DFT (r2SCAN) gives Al$_2$La$_3$Ge$_2$ (Immm) a B$_0$ of 66 GPa.
r²SCAN+U gives PtFe$_2$Sr$_3$O$_9$ (P$\bar{3}$m1) a B$_0$ of 158 GPa.
DFT (r2SCAN) predicts that AlZn$_2$SrSi (Imm2) has a B$_0$ of 67 GPa.
DFT (r2SCAN) predicts that Pd$_6$Ca$_2$Ge (C2/m) has a B$_0$ of 113 GPa.
r²SCAN+rVV10 predicts that Cu(IO3)(OH) (Pnma) has a B$_0$ of 36 GPa.
DFT (r2SCAN) gives calcio-olivine (C2S) a B$_0$ of 99 GPa. In experiments on Ca2SiO4 (P21/c), the bulk modulus is 103 GPa (powder).
DFT (r2SCAN) predicts that Pt$_4$Ni$_4$Fe (I4/mmm) has a B$_0$ of 229 GPa.
DFT (r2SCAN) gives Rh$_8$Mo (I4/mmm) a B$_0$ of 283 GPa.
DFT (r2SCAN) gives K4Cu3Cl10 (I4/mmm) a B$_0$ of 34 GPa.
DFT (r2SCAN) predicts that B2 AuHo has a B$_0$ of 101 GPa.
DFT (r2SCAN) gives BeCd$_3$S$_4$ (I$\bar{4}$2m) a B$_0$ of 68 GPa.
r²SCAN+rVV10 predicts that KAt (Fm-3m) has a B$_0$ of 13 GPa.
DFT (r2SCAN) gives InRa$_2$O$_3$Cl (P4/nmm) a B$_0$ of 67 GPa.
DFT (r2SCAN) predicts that Pt$_6$ScY (P4/mmm) has a B$_0$ of 200 GPa.
DFT (r2SCAN) gives Co$_4$Y$_3$ (Immm) a B$_0$ of 85 GPa.
DFT (r2SCAN) gives Ti3Sb (Cmcm) a B$_0$ of 119 GPa.
r²SCAN+rVV10 gives Pr6RuBr10 (P-1, No. 2) a B$_0$ of 19 GPa.
DFT (r2SCAN) predicts that ZnMgCa (P4/nmm) has a B$_0$ of 37 GPa.
DFT (r2SCAN) gives PdYbH$_3$ (Pm$\bar{3}$m) a B$_0$ of 107 GPa.
DFT (r2SCAN) predicts that BaMg2AgGe (I4mm) has a B$_0$ of 45 GPa.
r²SCAN+U predicts that cobalt(II) metavanadate (P2$_1$/c) has a B$_0$ of 121 GPa.
DFT (r2SCAN) predicts that Cu$_2$Pt$_5$W (I4/mmm) has a B$_0$ of 244 GPa.
DFT (r2SCAN) gives Dy2Al3Si2 (C2/m) a B$_0$ of 94 GPa.
r²SCAN+rVV10 gives MgSb$_4$Se$_7$ (P$\bar{3}$m1) a B$_0$ of 38 GPa.